Simulation summary

Al2 Ga2 N1 P3 (C2, #5), Ge-for-N substitution, 1/4 substitution; PW91 (remark: doubtful: it includes the strain energy of another functional's geometry); substitution energy 2.56 eV
Cl6 Mg2 Zn1 (C2/m, #12), two-dimensional crystal, 1L; r²SCAN+D3(BJ); calculated band gap 5.80 eV
Al3 Ga2 In3 N8 (Cm, #8); PET-OMat-S (machine-learned potential); formation energy -0.58 eV/atom
RuIr (R-3m), (11-20) surface, 8.1 Å film; DFT (PBEsol); work function 4.69 eV
AlAs (aluminum arsenide), slab cut parallel to the (110) plane, thickness of about 14 Å, with substitution of the outermost As by Sb; r²SCAN+D3(BJ); ionization energy 4.96 eV
trirutile iron tellurate, Se-for-Te substitution, 1/4 substitution; HSE06 hybrid DFT (remark: not the ground state); net spin moment of the cell 32 μB; largest spin moment on one atom 4.041 μB
SrPbO3 (Cmcm); DFT (PBE) (remark: doubtful); hole mass (harmonic mean over directions) 1.847 m_e
(100)-oriented α-diplatinum silicide surface, slab thickness = 9.9 Å; DFT (PBE); mean distance to the nearest neighbour 2.461 Å; distance between the film's outermost nuclei 8.043 Å; shortest distance between two atoms 2.428 Å
TaVNbWO8 (Imm2), (100) surface, 10.0 Å film; DFT (PBEsol); surface energy 1.24 J/m2
Mg4SiGe (R-3m), (11-20) surface, 4.5 Å film; DFT (PBE); surface energy 0.71 J/m2
GaAlAs2 (P3m1), (11-20) surface, 4.0 Å film; PBE+D3; ionization energy 5.51 eV
MoTe2 (P21/m), sheet, 1 layer; r²SCAN+D3(BJ); cleavage energy 0.41 J/m2
CaCdF4 (Pmmn), (100) surface, 3.9 Å film; PBE0@PBE; calculated smallest direct gap 6.962 eV
rutile titanium dioxide (P42/mnm, #136), Nb-for-Ti substitution, 1/8 substitution; DFT (PBEsol); substitution energy 1.14 eV
ordered MgSe0.25Te0.75 (P3m1, #156), -1% biaxial strain in the (0001) plane, indexed on the ordered cell; DFT-LDA; calculated widest gap near the Fermi level 1.887 eV; calculated gap between filled and empty levels 1.887 eV
CaSO4 (calcium sulfate) (F-43m, #216), (110) surface, slab thickness = 9.0 Å; PBE0@PBE; ionization energy 8.38 eV
ordered AlAs0.8Sb0.2 (I-4m2, #119); DFT (PBEsol); shear modulus (Hill average) 36.58 GPa; Young's modulus (Hill average) 93.03 GPa; elastic constant C11 124.5 GPa; elastic constant C12 28.47 GPa; elastic constant C13 51.25 GPa
ordered Hf0.2Ti0.8N (C2/m, #12), O-for-N substitution (next to 2 Hf and 4 Ti), 1/15 substitution; DFT (PBE); density of states within about 0.4 eV of the Fermi level 0.422 states/eV per atom
Mo1 O2 S2 W1 (P-6m2, #187), N-for-S substitution, 1/8 substitution; PBE+D3(BJ); density of states within about 0.4 eV of the Fermi level 0.203 states/eV per atom
C1 N1 Nb1 Ta1 (P3m1, #156); LAK; density of states within about 0.4 eV of the Fermi level 0.490 states/eV per atom
Bi1 La2 (I4/mmm, #139); RPBE; density of states within about 0.4 eV of the Fermi level 1.220 states/eV per atom
Mg2ZnAs2P4 (P-42m); r2SCAN meta-GGA; density of states within about 0.4 eV of the Fermi level 0.246 states/eV per atom
2H-molybdenum disulfide, Fe-for-Mo substitution, 1/8 substitution; r2SCAN meta-GGA (remark: doubtful: it includes the strain energy of another functional's geometry); substitution energy 3.23 eV
C2 Si1 Ti1 (P63mc, #186), neutral C vacancy (next to 3 Si and 1 Ti), 32-atom cell, chemical potentials of the pure elements; DFT-LDA (remark: doubtful: it includes the strain energy of another functional's geometry); formation energy 1.97 eV
(101)-oriented beta-PdZn surface (P4/mmm, #123), slab thickness = 4.4 Å; r2SCAN meta-GGA; work function 4.57 eV
(010)-oriented Al3 N4 Y1 surface (Cm, #8), slab thickness = 6.6 Å; PET-OMAD-S (machine-learned potential); surface energy 1.34 J/m2
Ir1 Pt1 Si2 (Cm, #8), neutral Pt vacancy (site 3 of 3), supercell of 32 atoms; DFT (PBE); density of states within about 0.4 eV of the Fermi level 0.174 states/eV per atom
KO3Cl phase II (R3m, #160), neutral Cl vacancy, supercell of 45 atoms; PBE0@PBE (remark: doubtful); calculated widest gap near the Fermi level 4.140 eV; vs observed: undoped KO3Cl (P21/m): band gap 8.0 eV (reflection and photoemission yield spectra)
NaMnP (P4/nmm), (100) surface, 7.4 Å film; r2SCAN meta-GGA (remark: doubtful: it includes the strain energy of another functional's geometry); surface energy 0.83 J/m2
rocksalt lead sulfide; DFT (PBEsol); volume 27.0 Å³/atom; vs observed: volume 26.15 Å³/atom (diffraction)
Ge1 Se6 Sn2, two-dimensional crystal; r²SCAN+D3(BJ); ionization energy 6.12 eV
HfSiTe (hafnium silicon telluride), two-dimensional crystal, +0.5% in-plane biaxial strain; DFT (PBEsol) (remark: doubtful); work function 4.63 eV